KCdN3O6 (R3): calculated and measured properties

Lattice constant c
- calculated, HSE06: 9.168 Å
- calculated, PBEsol: 9.048 Å
- calculated, r2SCAN: 9.042 Å
- measured: 9.129 Å (diffraction)

Volume
- calculated, vdW-DF-cx: 13.69 Å³/atom
- calculated, r2SCAN: 13.65 Å³/atom
- calculated, CAM-B3LYP: 13.96 Å³/atom
- calculated, r²SCAN+rVV10: 13.26 Å³/atom
- calculated, SevenNet-l3i5 (machine-learned potential): 14.72 Å³/atom
- calculated, BEEF-vdW: 14.94 Å³/atom
- calculated, PBEsol: 13.71 Å³/atom
- measured: 13.80 Å³/atom (diffraction)

Lattice constant a
- calculated, HSE06: 7.673 Å
- calculated, r2SCAN: 7.583 Å
- calculated, PBEsol: 7.6 Å
- measured: 7.589 Å (295 K, X-ray powder diffraction)
- measured: 7.59 Å (powder X-ray diffraction)